First-principles data

Q: What does GGA-PBEsol give for α-quartz O2Si in P3221 (-0.5% (0001) biaxial strain) (remark: doubtful)?
A: The harmonic average of the effective mass of holes over crystal directions is 3.276 m_0.

Task: estimate the PBE+D4 result for Ba2Al4AsP3 in P21 (-1.5% uniaxial strain along [100]).
Answer: harmonic average of the effective mass of holes over crystal directions 0.727 m_0, E_strain 1.025 meV/atom and uniaxial stress σ (positive in tension) -0.892 GPa

Q: What does DFT-LDA give for half-Heusler ScPdSb in F-43m?
A: The harmonic average of the effective mass of holes over crystal directions is 0.322 m_0, the modulus of rigidity (Hill average) is 53.53 GPa, the Young's modulus (Voigt–Reuss–Hill average) is 139.8 GPa, the C11 is 176.1 GPa and the C12 is 91.85 GPa.

Task: estimate the rSCAN result for wurtzite CdS in P63mc (-1.2% biaxial strain in the (11-20) plane).
Answer: harmonic average of the effective mass of holes over crystal directions 0.404 m_0
In experiments on unstrained CdS (wurtzite, P63mc), the hole mass is 0.8 m_e.

Q: What does GGA-PBEsol give for Li5AsO in F-43m?
A: The harmonic average of the effective mass of holes over crystal directions is 0.222 m_0.

Task: estimate the GGA-PBEsol result for Al5As2P3 in R3m.
Answer: harmonic average of the effective mass of holes over crystal directions 0.301 m_0

Q: What does mBJ give for GeO8Sn3 in Pmmm (applied [001]–[010] shear of +1.5%)?
A: The harmonic average of the effective mass of holes over crystal directions is 2.146 m_0.

Q: What does r2SCAN meta-GGA give for O6V2Zn in C2 (+2.4% (001) biaxial strain) (remark: doubtful: this method may have relaxed the cell to another structure than the given one)?
A: The harmonic average of the effective mass of holes over crystal directions is 2.052 m_0.

Q: What does DFT-LDA give for AlGaIn2SSe3 in P3m1?
A: The harmonic average of the effective mass of holes over crystal directions is 0.196 m_0.

Q: What does PBE+D3 give for AsGe2P3Zn2 in C2 (under 6 GPa pressure)?
A: The harmonic average of the effective mass of holes over crystal directions is 0.198 m_0.

Task: estimate the GGA-PBEsol result for GeHfO4 in R-3m (remark: doubtful).
Answer: harmonic average of the effective mass of holes over crystal directions 2.312 m_0

Task: estimate the GGA-PBEsol result for Mg2O4Zr in Imma (remark: doubtful).
Answer: harmonic average of the effective mass of holes over crystal directions 1.764 m_0

Q: What does WC give for Mg2O3Zn in P-3m1 (-0.5% (11-20) biaxial strain)?
A: The harmonic average of the effective mass of holes over crystal directions is 1.049 m_0.

Task: estimate the GGA-PBE result for As4CdMg4Zn in Pm.
Answer: harmonic average of the effective mass of holes over crystal directions 0.357 m_0

Q: What does GGA-PBEsol give for CuO4ScSi in I212121 (under 3 GPa pressure)?
A: The harmonic average of the effective mass of holes over crystal directions is 2.970 m_0.

Q: What does r2SCAN meta-GGA give for W2TeO9 in Cm (remark: doubtful)?
A: The harmonic average of the effective mass of holes over crystal directions is 1.756 m_0.

Task: estimate the GGA-PBE result for Hf3ZrO8 in P-42m (+0.5% biaxial strain in the (001) plane) (remark: doubtful).
Answer: harmonic average of the effective mass of holes over crystal directions 1.436 m_0

Q: What does SCAN give for Al4InSb5 in Cm?
A: The harmonic average of the effective mass of holes over crystal directions is 0.167 m_0.

Q: What does PBE+D3(BJ) give for MoS4Se4W3 in Cm (+0.8% (100) biaxial strain)?
A: The harmonic average of the effective mass of holes over crystal directions is 0.742 m_0, the E_strain is 1.787 meV/atom and the half-trace of the in-plane stress tensor (compression negative) is 2.012 GPa.

Task: estimate the MS2 result for AgLaO2 in R-3m (keeping the LuAgO2 lattice).
Answer: harmonic average of the effective mass of holes over crystal directions 0.515 m_0

Task: estimate the r²SCAN+rVV10 result for CrInO3 in R3c.
Answer: harmonic average of the effective mass of holes over crystal directions 2.975 m_0 and maximum local spin moment 2.889 μ_B
Experimentally, CrInO3 (Pnma) has an ordered moment of 2.5 μB (for Cr, 1.5 K, neutron powder diffraction).

Q: What does r2SCAN meta-GGA give for CuLaOTe in P4/nmm?
A: The harmonic average of the effective mass of holes over crystal directions is 0.480 m_0.

Q: What does PBEsol+U give for BaSrTi2O6 in R3m (remark: doubtful)?
A: The harmonic average of the effective mass of holes over crystal directions is 1.308 m_0.

Q: What does GGA-PBEsol give for Al5As7Ga2 in C2 (-1.5% (100) biaxial strain)?
A: The harmonic average of the effective mass of holes over crystal directions is 0.196 m_0, the E_strain is 4.144 meV/atom and the half-trace of the in-plane stress tensor (compression negative) is -1.903 GPa.